DFT results

With HSE06@PBE, we obtain for an isolated sheet of GaIn₃Te₄ (uniaxial Δa/a_0 = -1.5%, with a the shortest lattice vector) an ionization potential of 5.74 eV. With DFT (r2SCAN), we obtain for trigonal Ge₁₀PbSn₅ (P3m1, no. 156) a formation energy of 0.11 eV/atom. Calculations on rhombohedral MnS₆Ti₃ (R3̄, no. 148) with hybrid DFT (HSE06) (remark: doubtful: it includes the strain energy of another functional's geometry) yield a formation energy of -1.37 eV/atom. Calculations on tetragonal CoGe₂Ni₂Pt (P4mm, no. 99) (fixed PdPtNi₂Ge₂ cell) with DFT-PBEsol yield a theoretical band gap of 0.00 eV. With DFT (r2SCAN), we obtain for tetragonal GeSn₃ (I4̄2d, no. 122) (fixed InSn₃ cell) a mean distance to the nearest neighbour of 2.962 Å and a mean distance from the Ge site to its 6 nearest neighbours of 2.985 Å. As measured, Be3N2 (Ia-3) has a band gap of 3.8 eV (film, ellipsometry). Calculations on hexagonal Be₃N₂ (-1.5% (0001) biaxial strain) with DD-r2SCANH yield a theoretical band gap of 5.46 eV. With DFT-PBEsol, we obtain for monoclinic CFSr (C2/m, no. 12) a shear modulus (Hill average) of 14.79 GPa, a Young's modulus (Hill average) of 40.83 GPa, a Poisson's ratio (Hill average) of 0.380, a longitudinal speed of sound in a polycrystal of 4.491 km/s and a transverse speed of sound in a polycrystal of 1.975 km/s. With hybrid DFT (HSE06), we obtain for trigonal MgPb₃Sn₂Te₆ (P3m1, no. 156) a formation energy of -0.47 eV/atom. As measured, C6Cl2N2S4 (P21/c) has a volume of 16.90 Å³/atom (293 K, diffraction). With r2SCAN+D3(BJ), we obtain for C6Cl2N2S4 (P21/c) a volume of 16.6 Å³/atom. Calculations on trigonal MgPb₅Se₃Te₃ (P3m1, no. 156) (-3% (112̄0) biaxial strain) with hybrid DFT (HSE06) yield a strain normal to the (11-20) plane of 2.914 %. With hybrid DFT (HSE06), we obtain for tetragonal Al₅Pt₂Ti (I4/mmm, no. 139) ([100] axis strained uniaxially by +1.2%) a theoretical band gap of 0.00 eV. With r2SCAN+D3(BJ), we obtain for GeBr3 (R-3) (on the lattice of SiBr3) a theoretical band gap of 3.06 eV.